BiNaO6Ti2 (space group Pmc2_1) by r2SCAN -> computed E_gap 2.72 eV; vs experimental value: Bi0.5Na0.5TiO3 (rhombohedral perovskite, R3c): band gap = 3.3 eV
Gd2O10Rb5Sc3 (space group Cmcm) by r2SCAN+rVV10 -> formation energy -2.96 eV per atom
Ba3Ge13Sr4 (001) surface (space group P2_1/m) by r2SCAN -> workfunction 1.57 eV
SeTeW (space group Pnma) by r2SCAN+rVV10 -> magnetic moment per atom 0.00 μB per atom
Ge2Mo3Si4 (space group P4/nmm) by r2SCAN -> bulk modulus 190 GPa
Rh2BiSb (space group P21/m) by r2SCAN+D4 -> calculated density 11.22 g/cc, signed distance to the hull of all other phases (positive above) -6 meV per atom, DOS(E_F) 0.42 per eV per atom
CuGe2SiSbTe (space group P3m1) by r2SCAN+rVV10 -> G 31 GPa, E-modulus 81 GPa
IrO6Y2 (space group P2_1/c), neutral missing O atom (v_O), under oxygen-rich conditions by r2SCAN -> defect formation enthalpy ΔH_f 2.50 eV
CeO16Th7 (space group C2/m) by HSE06 -> computed E_gap 3.51 eV
Ge8Sn (space group P-3) by r2SCAN+rVV10 -> calculated density 5.42 g/cc, signed distance to the hull of all other phases (positive above) 19 meV per atom, atomisation energy per atom 3.98 eV per atom
IrNi3S8 (space group P-3m1) by r2SCAN -> formation energy -0.34 eV per atom
Bi2O8ScY (space group C2/c) by r2SCAN+rVV10 -> calculated density 7.32 g/cc, signed distance to the hull of all other phases (positive above) 10 meV per atom, atomisation energy per atom 5.28 eV per atom
AlGaTi2 (102) surface (space group P4/mmm) by r2SCAN -> workfunction 4.35 eV
KRh2GeO6 (space group P21/m) by r2SCAN -> bulk modulus 69 GPa
Fe2Te (space group P6_3/mcm) by r2SCAN -> G 30 GPa, E-modulus 75 GPa
BiNbTa2 (space group P4/nmm) by r2SCAN -> magnetic moment per atom 0.00 μB per atom